First-principles data

Compound & Space group & Case & Method & Remark & Result & measured \\
\hline
Zr$_{2}$N$_{2}$Po & P4$_{2}$/nmc, #137 & - & r2SCAN meta-GGA & - & volume 20.3 Å³/atom & - \\
W$_{4}$BeB$_{4}$(131) & Cmcm, #63 & - & r2SCAN meta-GGA & - & γ$_{surf}$ 2.37 J/m² & - \\
Zr$_{2}$TiN$_{4}$(101) & Pnma, #62 & - & r2SCAN meta-GGA & - & γ$_{surf}$ 1.66 J/m² & - \\
SrSi4O9 & C2/m & - & r2SCAN meta-GGA & - & calculated smallest direct gap 5.57 eV & - \\
Sc$_{8}$WN$_{10}$(151) & C2/m, #12 & - & r2SCAN meta-GGA & - & γ$_{surf}$ 1.16 J/m² & - \\
Sc$_{2}$Co$_{21}$B$_{6}$ & Fm-3m, #225 & - & r2SCAN meta-GGA & - & volume 10.1 Å³/atom & - \\
yttrium oxysulfate & C2/c, #15 & - & r2SCAN meta-GGA & - & bulk modulus B$_{0}$ 132 GPa & - \\
Au$_{2}$Ta$_{12}$N$_{11}$ & P6$_{3}$/mmc, #194 & - & r2SCAN meta-GGA & - & volume 11.6 Å³/atom & - \\
Ra$_{4}$BaO$_{5}$ & R-3m, #166 & - & r2SCAN+rVV10 & - & formation energy from the elements -2.65 eV/atom & - \\
Zn$_{3}$BeO$_{4}$ & Pmn2$_{1}$, #31 & - & r2SCAN+rVV10 & - & volume 10.2 Å³/atom & - \\
Sr$_{6}$PbZr(BO$_{3}$)$_{6}$ & R-3, #148 & - & HSE06 hybrid DFT & - & calculated smallest direct gap 5.18 eV & - \\
Ca$_{2}$CdAs$_{2}$ & Cmc2$_{1}$, #36 & - & DD-RSH-CAM with spin-orbit coupling & - & calculated band gap E$_{g}$ 1.65 eV & band gap 1.0 eV (UV/vis absorption) \\
triplite-type Cd$_{2}$(PO$_{4}$)F & - & - & HSE06 hybrid DFT & - & formation energy from the elements -2.04 eV/atom & - \\
CuHgSiPS$_{2}$(130) & C222$_{1}$, #20 & - & r2SCAN meta-GGA & - & γ$_{surf}$ 0.42 J/m² & - \\
Au$_{3}$TaTe$_{4}$(110) & P-43m, #215 & - & r2SCAN+rVV10 & - & γ$_{surf}$ 0.55 J/m² & - \\
Si6Se & Cmcm & - & DD-r2SCANH with spin-orbit coupling & - & lowest direct band-to-band transition energy minus band gap in DD-r2SCANH 0.00 eV & - \\
Ir$_{4}$Zn$_{3}$Ga & Im-3m, #229 & - & r2SCAN meta-GGA & - & volume 13.6 Å³/atom & - \\
rock-salt tantalum carbide(100) & Fm-3m, #225 & - & r2SCAN meta-GGA & on (100), with the saddle 0.02 eV below the gas & activation barrier E$_{a}$ for dissociative adsorption of H$_{2}$O(g) calculated with the r2SCAN functional 0.00 eV & - \\
Ge5As4 & C2/m & - & HSE06 hybrid DFT & - & calculated band gap E$_{g}$ 1.97 eV & - \\
Ca2CuO3 & Immm & - & r2SCAN meta-GGA & - & volume 12.4 Å³/atom & volume 12.56 Å³/atom (diffraction) \\
Pd$_{8}$Be$_{7}$Zn & Pm-3m, #221 & - & r2SCAN meta-GGA & - & net magnetic moment μ 0.00 μB/atom & - \\
La$_{2}$IrSi$_{3}$ & C222$_{1}$, #20 & Va$_{La}^{0}$ defect & r2SCAN+rVV10 & - & total magnetic moment difference (cell with one vacancy minus perfect cell) 0.00 μ_B & - \\
Ti$_{3}$Co$_{4}$Be$_{7}$Si(211) & Fm-3m, #225 & no spin & r2SCAN meta-GGA & - & γ$_{surf}$ 2.78 J/m² & - \\
K3SbO4 & P2/c & - & r2SCAN+rVV10 & - & bulk modulus B$_{0}$ 60 GPa & - \\
Sr$_{2}$TaO$_{4}$ & I4/mmm, #139 & - & r2SCAN+rVV10 & - & calculated band gap E$_{g}$ 0.00 eV & - \\
MnGa$_{2}$(100) & P-1, #2 & - & r2SCAN meta-GGA & - & WF 4.48 eV & - \\
Gd$_{2}$YO$_{3}$BrF$_{2}$ & P-3m1, #164 & - & r2SCAN+rVV10 & - & volume 16.2 Å³/atom & - \\
Ca$_{8}$As$_{2}$S$_{5}$(001) & Cmc2$_{1}$, #36 & - & r2SCAN meta-GGA & may be polar & γ$_{surf}$ 0.74 J/m² & - \\
Mg2Ni3O8 & C2/m & - & r2SCAN+U & - & ρ$_{calc}$ 4.68 g/cc; E$_{hull}$ (compound itself excluded from the hull) 74 meV per atom & - \\
C54 titanium digermanide & - & compare: mixture & LDA against the same mixture relaxed again & - & ΔE$_{LDA}$ vs. competing-phase mixture -54 meV per atom & - \\
Zr$_{6}$RhGa$_{2}$ & P-62m, #189 & - & r2SCAN meta-GGA & - & net magnetic moment μ 0.00 μB/atom & - \\
α′-gallium(III) sulfide & Cc, #9 & - & HSE06 hybrid DFT & - & calculated band gap E$_{g}$ 3.08 eV & band gap 3.2 eV \\